Computed values

According to revTPSS, beta-brass (CuZn) in Pm-3m has a longitudinal acoustic velocity (v$_L$) of 4.79 km s⁻¹, a transverse acoustic velocity of 2.19 km s⁻¹ and a T$_D$ of 281 K. Experiment gives CuZn (Pm-3m) a Debye temperature of 288 K (from elastic constants, low-temperature elastic constants).

At the SCAN level, α-Zn3P2 in P42/nmc shows a longitudinal acoustic velocity (v$_L$) of 5.24 km s⁻¹, a transverse acoustic velocity of 2.88 km s⁻¹ and a T$_D$ of 363 K. In experiments on it, the longitudinal speed of sound is 5290 m/s (polycrystal, ultrasonic), the transverse speed of sound is 2501 m/s, or 2.501 km/s (polycrystal, ultrasonic) and the Debye temperature is 369 K (tetragonal, 160 K).

At the r²SCAN+U level, rock-salt VO in Fm-3m, #225 shows a longitudinal acoustic velocity (v$_L$) of 7.59 km s⁻¹, a transverse acoustic velocity of 4.35 km s⁻¹ and a T$_D$ of 648 K. When VO (Fm-3m) is measured, the Debye temperature is 614 K.

At the rVV10 level, LaNiC$_2$ (lanthanum nickel carbide) in Amm2, #38 shows a longitudinal acoustic velocity (v$_L$) of 5.93 km s⁻¹, a transverse acoustic velocity of 3.38 km s⁻¹ and a T$_D$ of 457 K. In experiments on it, the Debye temperature is 450 K (orthorhombic Amm2, ceramic, calorimetric, specific heat).

According to optB86b-vdW, PbTaSe$_2$ (lead tantalum selenide) in P-6m2, #187 has a longitudinal acoustic velocity (v$_L$) of 3.17 km s⁻¹, a transverse acoustic velocity of 1.52 km s⁻¹ and a T$_D$ of 151 K. When it is measured, the Debye temperature is 144 K (single crystal, calorimetric, low-temperature heat capacity).

According to revPBE+D3, CaBi$_2$ intermetallic in Cmcm, #63 has a longitudinal acoustic velocity (v$_L$) of 2.98 km s⁻¹, a transverse acoustic velocity of 1.66 km s⁻¹ and a T$_D$ of 177 K. Measurements on it find a Debye temperature of 157 K (orthorhombic ZrSi2 type, single crystal, calorimetric, low-temperature specific heat in 500 Oe).

According to r²SCAN+rVV10, tetragonal SrMoO$_4$ has a longitudinal acoustic velocity (v$_L$) of 5.17 km s⁻¹, a transverse acoustic velocity of 2.80 km s⁻¹ and a T$_D$ of 380 K. As measured, it has a longitudinal speed of sound of 5.106 km/s (298 K, Hill average from single-crystal elastic constants, ultrasonic pulse), a transverse speed of sound of 2.83 km/s (298 K, Hill average from single-crystal elastic constants, ultrasonic pulse) and a Debye temperature of 252 K (scheelite, from elastic constants).

According to SCAN, spinel CuRh$_2$S$_4$ in Fd-3m, #227 has a longitudinal acoustic velocity (v$_L$) of 5.51 km s⁻¹, a transverse acoustic velocity of 2.55 km s⁻¹ and a T$_D$ of 334 K.

According to revPBE, Rh in Fm-3m, #225 has a longitudinal acoustic velocity (v$_L$) of 6.05 km s⁻¹, a transverse acoustic velocity of 3.49 km s⁻¹ and a T$_D$ of 474 K. Experimentally, it has a longitudinal speed of sound of 6190 m/s (fcc, 293 K), a transverse speed of sound of 3470 m/s and a Debye temperature of 500 K (fcc, calorimetric, low-temperature limit).

According to optB88-vdW, LuNiC$_2$ (lutetium nickel carbide) in Amm2, #38 has a longitudinal acoustic velocity (v$_L$) of 5.72 km s⁻¹, a transverse acoustic velocity of 3.29 km s⁻¹ and a T$_D$ of 477 K. Experimentally, LuNiC2 (monoclinic CDW superstructure, Cm) has a Debye temperature of 500 K (single crystal, calorimetric, low temperature specific heat).

At the revPBE+D3 level, CsSCN in Pnma, #62 shows a longitudinal acoustic velocity (v$_L$) of 2.29 km s⁻¹, a transverse acoustic velocity of 1.09 km s⁻¹ and a T$_D$ of 115 K. In experiments on it, the Debye temperature is 132 K (from elastic constants, from room-temperature ultrasonic elastic constants).

According to revTPSS, LaTe$_3$ (lanthanum telluride) in Cmcm, #63 has a longitudinal acoustic velocity (v$_L$) of 3.04 km s⁻¹, a transverse acoustic velocity of 1.80 km s⁻¹ and a T$_D$ of 177 K. As measured, it has a Debye temperature of 180.4 K (single crystal, calorimetric, relaxation calorimetry).

According to revPBE, rock-salt KI has a longitudinal acoustic velocity (v$_L$) of 2.32 km s⁻¹, a transverse acoustic velocity of 1.33 km s⁻¹ and a T$_D$ of 118 K. Measurements on it find a longitudinal speed of sound of 2.536 km/s (rock salt, single crystal, 295 K, Hill average of single-crystal constants, ultrasonic pulse), a transverse speed of sound of 1.387 km/s (rock salt, single crystal, 298 K, Hill average of single-crystal constants, ultrasonic pulse) and a Debye temperature of 132 K (rocksalt, calorimetric, low-temperature limit).

At the BLYP level, chalcopyrite CuInTe$_2$ shows a longitudinal acoustic velocity (v$_L$) of 3.30 km s⁻¹, a transverse acoustic velocity of 1.84 km s⁻¹ and a T$_D$ of 187 K. In the lab, CuInTe2 (I-42d) shows a longitudinal speed of sound of 3.516 km/s (polycrystal, 295 K, ultrasonic pulse-echo), a transverse speed of sound of 1.853 km/s (polycrystal, 295 K, ultrasonic pulse-echo) and a Debye temperature of 195 K (chalcopyrite, calorimetric, 0 K value, low-temperature specific heat).

According to revTPSS, V$_2$AlC MAX phase in P6$_3$/mmc, #194 has a longitudinal acoustic velocity (v$_L$) of 8.64 km s⁻¹, a transverse acoustic velocity of 5.31 km s⁻¹ and a T$_D$ of 766 K. Measurements on it find a longitudinal speed of sound of 7.989 km/s (polycrystal, ultrasonic speeds of sound), a transverse speed of sound of 4.913 km/s (polycrystal, ultrasonic speeds of sound) and a Debye temperature of 681 K (211 MAX phase, calorimetric).

According to LDA, rock-salt ZrC in Fm-3m has a longitudinal acoustic velocity (v$_L$) of 8.39 km s⁻¹, a transverse acoustic velocity of 5.07 km s⁻¹ and a T$_D$ of 718 K. In experiments on ZrC (Fm-3m), the longitudinal speed of sound is 8.24 km/s (298 K) and the Debye temperature is 587 K (diffraction).

At the rev-vdW-DF2 level, zinc-blende InP in F-43m shows a longitudinal acoustic velocity (v$_L$) of 4.69 km s⁻¹, a transverse acoustic velocity of 2.56 km s⁻¹ and a T$_D$ of 284 K. In the lab, it shows a longitudinal speed of sound of 5.13 km/s, a transverse speed of sound of 3.1 km/s and a Debye temperature of 321 K (zincblende, 0 K).

At the PBEsol level, hcp Dy in P63/mmc shows a longitudinal acoustic velocity (v$_L$) of 2.93 km s⁻¹, a transverse acoustic velocity of 1.70 km s⁻¹ and a T$_D$ of 181 K. When Dy (P63/mmc) is measured, the longitudinal speed of sound is 3.07 km/s, the transverse speed of sound is 1.78 km/s and the Debye temperature is 180 K (polycrystal, from elastic constants, sound velocity).

According to PBE+D3, A15 V$_3$Ir has a longitudinal acoustic velocity (v$_L$) of 6.35 km s⁻¹, a transverse acoustic velocity of 3.51 km s⁻¹ and a T$_D$ of 491 K. In experiments on V3Ir (Pm-3n), the Debye temperature is 460 K (A15).

According to LAK, MgAl$_2$O$_4$ spinel has a longitudinal acoustic velocity (v$_L$) of 9.94 km s⁻¹, a transverse acoustic velocity of 5.60 km s⁻¹ and a T$_D$ of 863 K. In experiments on MgAl2O4 (Fd-3m), the longitudinal speed of sound is 9.714 km/s (spinel, single crystal, 298 K, Hill average from single-crystal elastic constants, ultrasonic pulse), the transverse speed of sound is 5.49 km/s (spinel, 298 K, zero-pressure intercept of fit to high-pressure data, sideband fluorescence) and the Debye temperature is 863 K (298 K, from elastic constants).

According to r²SCAN+D4, body-centered cubic V has a longitudinal acoustic velocity (v$_L$) of 6.07 km s⁻¹, a transverse acoustic velocity of 2.15 km s⁻¹ and a T$_D$ of 295 K. Measurements on it find a longitudinal speed of sound of 6000 m/s (bcc), a transverse speed of sound of 2.77 km/s and a Debye temperature of 390 K.

According to optB86b-vdW, matlockite-type BaClF has a longitudinal acoustic velocity (v$_L$) of 4.04 km s⁻¹, a transverse acoustic velocity of 2.13 km s⁻¹ and a T$_D$ of 249 K.

At the revTPSS level, CuFeS$_2$ (copper iron sulfide) in I-42d, #122 shows a longitudinal acoustic velocity (v$_L$) of 4.93 km s⁻¹, a transverse acoustic velocity of 2.14 km s⁻¹ and a T$_D$ of 276 K. In the lab, CuFeS2 (I-42d) shows a longitudinal speed of sound of 4.72 km/s (tetragonal chalcopyrite, ceramic, 300 K, ultrasonic 5 MHz transducer), a transverse speed of sound of 2.536 km/s (tetragonal chalcopyrite, ceramic, 300 K, ultrasonic 5 MHz transducer) and a Debye temperature of 319 K (tetragonal chalcopyrite, ceramic, 300 K, from elastic constants, derived from ultrasonic sound velocities).

According to r²SCAN+D4, rock-salt RbBr in Fm-3m, #225 has a longitudinal acoustic velocity (v$_L$) of 2.69 km s⁻¹, a transverse acoustic velocity of 1.47 km s⁻¹ and a T$_D$ of 134 K. Experiment gives RbBr (Fm-3m) a longitudinal speed of sound of 2.587 km/s (NaCl structure, polycrystal, derived from elastic constants and density, VRH average), a transverse speed of sound of 1.387 km/s (rock salt, single crystal, 295 K, Hill average of single-crystal constants, ultrasonic pulse) and a Debye temperature of 130 K (298 K, from elastic constants).